When La2CuO4 (Cmce) is measured, the volume is 13.58 Å³/atom (diffraction).
Task: estimate the r²SCAN result for T′-La2CuO4.
Answer: mean atomic volume 14.3 A^3/atom

Q: What does rMS-RPBEl give for MgGeH6 [R-3, rhombohedral]?
A: The mean atomic volume is 10.1 A^3/atom.

Task: estimate the vdW-DF-C09 result for LaCo2 [Fd-3m] (spins ferromagnetic).
Answer: density of states N(E) averaged over approximately EF ± 0.2 eV 1.433 states/eV per atom and largest local magnetic moment (spin contribution) 0.021 Bohr magnetons

Task: estimate the r2SCAN+rVV10 result for Al5PSb4 [R3m, rhombohedral].
Answer: harmonic mean of the directional hole effective masses 0.229 m0

Q: What does SG4 give for ZnIrBr6 [P3]?
A: The density of states N(E) averaged over approximately EF ± 0.4 eV is 0.633 states/eV per atom.

Q: What does mBEEF give for Ti3MoCo2Si3 [Amm2, orthorhombic]?
A: The density of states N(E) averaged over approximately EF ± 0.2 eV is 0.542 states/eV per atom.

Task: estimate the PET-MAD-S 1.6 (machine-learned potential) result for Cs3PSeS2 [Cc, monoclinic].
Answer: compression modulus 13 GPa

Task: estimate the GW (G0W0 from r2SCAN) result for CrSeBr [C2/m, monoclinic] (spin-parallel state).
Answer: calculated band gap 1.97 eV

Task: estimate the r²SCAN result for Nb8Ti3AlMo4 [Pm-3m, cubic].
Answer: mean atomic volume 16.9 A^3/atom

Q: What does r²SCAN give for Sc6BC [P2/m, monoclinic] (ε_biax = +0.8% in the (001) plane)?
A: The density of states N(E) averaged over approximately EF ± 0.2 eV is 1.063 states/eV per atom, the E_strained − E_unstrained is 1.278 meV per atom and the mean in-plane normal stress in the tension-positive convention is 1.301 GPa.

In the lab, unstrained V (Im-3m) shows a volume of 13.88 Å³/atom (diffraction).
Task: estimate the r²SCAN result for bcc V (uniaxially strained by +2.25% along [111]).
Answer: mean atomic volume 13.3 A^3/atom

Q: What does HSE06+D3(BJ) give for Bi4In4Se8TeS3 [Pm, monoclinic]?
A: The calculated minimum vertical band gap is 0.950 eV.

Task: estimate the r2SCAN+SOC result for Li2CaY3S6 [C2/m, monoclinic].
Answer: formation energy per atom -2.23 eV/atom

Q: What does SG4 give for NaTaF6 [P42/mcm] (remark: doubtful)?
A: The me* is 7.22 m0.

Q: What does HISS give for CaNi2GeSi [P4/nmm, tetragonal]?
A: The compression modulus is 117 GPa.

Q: What does optPBE-vdW give for Pd2CuSn4 [C2/m, monoclinic]?
A: The density of states N(E) averaged over approximately EF ± 0.2 eV is 0.367 states/eV per atom.